* Ga2Fr2As2O [C2/m]: r²SCAN+D3(BJ) computed band-gap energy 1.21 eV
* Cd3MgSeTe3 [Pm]: GGA-PBEsol wavenumber of the lowest-lying optical phonon at the Brillouin zone centre (negative if imaginary) 27.58 cm^-1
* Rb4HClBr2 [P2/m]: GGA-PBEsol (remark: doubtful) reciprocal of the direction-averaged inverse hole effective mass 4.032 m0
* HfSn2Te6 [C2/m], constrained to the Sn2TiTe6 lattice: HSE computed band-gap energy 0.00 eV
* BeMg3Te4 [Cm], -0.5% uniaxial strain along [010]: GGA-PBEsol (remark: without LO-TO splitting) maximum zone-center phonon frequency (no LO-TO splitting) 438 cm^-1
* Al5PtCu4 [P4/mmm]: GGA-PBEsol E_form -0.34 eV per atom
* bct Si [I4/mmm]: GGA-PBEsol (remark: without LO-TO splitting) maximum zone-center phonon frequency (no LO-TO splitting) 533 cm^-1; vs experimental value: Si (Fd-3m): highest zone-centre phonon 520.9 cm⁻¹ (Raman)
* Ga2AgNaTe4 [I-4], (001) biaxial strain, ε = -2.25%: WC strain energy 3.145 meV atom⁻¹, mean in-plane normal stress in the tension-positive convention -0.721 GPa
* NbAlSrBaO6 [F-43m]: r²SCAN Debye temperature (elastic) 622.1 K
* InAsO4 [Cmcm]: r²SCAN directionally averaged lattice thermal conductivity κL at room temperature 10.24 W m⁻¹ K⁻¹, isotopically pure lattice thermal conductivity κ_pure at room temperature, averaged over x, y and z 10.25 W m⁻¹ K⁻¹
* BaPdAgZn [R3m]: HISS+SOC computed band-gap energy 0.00 eV
* VTiTa2Si4 [Pmm2]: PET-OMAD-S (machine-learned potential) V/N 14.7 Å³/atom